Task: estimate the GGA-PBEsol result for the (0 1 0) face of 2-manganese tetraphosphide (film thickness 16.1 Å) (remark: doubtful).
Answer: mean distance to the nearest neighbour 2.193 Å, distance between the film's outermost nuclei 14.37 Å and shortest distance between two atoms 2.118 Å

Q: What does r²SCAN+D3(BJ) give for a nanosheet of MoReS8W2 (Pm) (1-layer-thick film)?
A: The density of states within about 0.2 eV of the Fermi level is 0.307 states/eV per atom.

Task: estimate the r²SCAN+rVV10 result for the (11-20) face of GeSSeSn (R3m) (film thickness 4.0 Å).
Answer: ionization energy 5.0 eV

Task: estimate the r²SCAN result for Ag substituting for Bi in YPtBi (F-43m) (1 in 8).
Answer: lattice constant a 6.697 Å, mean distance from the doped site to its 4 nearest neighbours 2.953 Å and change in volume per atom -0.369 %

Task: estimate the HSEsol result for a neutral oxygen vacancy (next to 1 Mg, 1 Si and 2 Zn) in MgO4SiZn (Imma) (28 atoms/cell).
Answer: theoretical widest gap near the Fermi level 2.381 eV and theoretical gap between filled and empty levels 2.381 eV

Task: estimate the GGA-PBEsol result for Si substituting for Sb in AuSb2 (Pa-3) (1 in 16).
Answer: substitution energy 0.4 eV

Q: What does GGA-PBEsol give for a neutral oxygen vacancy (site 2 of 4) in Mg2O3Zn (P-1) (relative to the pure elements, supercell of 24 atoms)?
A: The defect formation energy is 6.0 eV.

Q: What does BLYP give for CuGaO2 (Pna21)?
A: The theoretical smallest direct gap is 0.252 eV.
In experiments on it, the band gap is 1.47 eV (powder, diffuse reflectance absorption edge).

Task: estimate the GGA-PBE result for BaSrTiPbO6 (Cm).
Answer: energy of mixing from BaSrPb2O6 and BaSrTi2O6 in the Imm2 structure 26.27 meV/atom

Task: estimate the PBE+D3(BJ) result for the (0 0 1) face of B1 lithium fluoride (film thickness 9.8 Å).
Answer: electron affinity 0.6 eV
When LiF (Fm-3m) is measured, the electron affinity is 1 eV (nanostructure, 15 nm nanocrystalline film on Si(001), not epitaxial, (e).

Task: estimate the r²SCAN result for Ge2NiPd (Pmn2_1).
Answer: volume 15 Å³/atom

Q: What does MACE-MPA-0 (machine-learned potential) give for InO3Ti (R3c) (remark: doubtful: the cell and its end members may not have kept one structure)?
A: The energy of mixing from In2O3 and Ti2O3 in the R-3c structure is 54.82 meV/atom.

Q: What does HSE give for the (1 1 0) face of cubic aluminium antimonide (film thickness 10.9 Å)?
A: The electron affinity is 4.2 eV.
In the lab, it shows an electron affinity of 3.6 eV ((110) face, photoelectric threshold minus the band gap).

Q: What does HSE give for an indium atom occupying a tin lattice site in Cl5KSn2 (I4/mcm) (In doping level: 12.5%)?
A: The theoretical widest gap near the Fermi level is 1.490 eV, the theoretical gap between filled and empty levels is 1.308 eV, the net spin moment of the cell is 1 μB and the largest spin moment on one atom is 0.271 μB.

Q: What does GGA-PBE give for the (1 1 0) face of zinc-blende aluminium nitride (film thickness 7.7 Å)?
A: The ionization energy is 5.5 eV.
As measured, AlN (P63mc) has an ionisation energy of 9.5 eV (air-exposed epitaxial film, unchanged after sputter and anneal, synchrotron ARUPS).

Task: estimate the r²SCAN+SOC result for Mo substituting for Hf in HfZrCN (R3m) (1 in 7).
Answer: density of states within about 0.4 eV of the Fermi level 0.214 states/eV per atom